First-principles data

Cd2Pb2SSeTe2 [P1], 2 + 2 superlattice; GGA-PBE; density ρ: 6.836 g/cm³; avg. NN distance rNN: 2.816 Å; unit-cell edge length a: 4.436 Å; b lattice parameter: 8.756 Å; unit cell dimension c: 12.58 Å; avg. distance from Pb to its 6 NNs: 3.169 Å
GaN (gallium mononitride); GW (G0W0@PBE); computed E_gap: 2.83 eV; vs measured: band gap 3.4 eV (hexagonal)
VSnS4 [P-3m1]; PBE+D3(BJ); near-Fermi-level density of states (DOS, window half-width ≈ 0.4 eV): 0.408 states/eV per atom; spin polarization near EF: 76.74 %; largest on-site spin moment: 1.087 μB
sinoite (disilicon dinitride oxide); RPBE; volume: 12.4 Å3/atom; vs measured: volume 11.76 Å³/atom (diffraction)
Cs2SnBr3Cl3 [R-3m], 2:2 superlattice; r²SCAN; formation energy: -1.67 eV/atom
Sc2TaNbO8 [Cmmm], 2:2 superlattice; GGA-PBE; volume: 12.1 Å3/atom
ordered W0.5Mo0.5Co3 [P-6m2]; GGA-PBE; density ρ: 11.41 g/cm³; avg. NN distance rNN: 2.496 Å; unit-cell edge length a: 5.103 Å; unit cell dimension c: 4.087 Å; avg. distance from Co to its 12 NNs: 2.531 Å
RbNaH2O2 [Pm]; GGA-PBEsol; formation energy: -1.31 eV/atom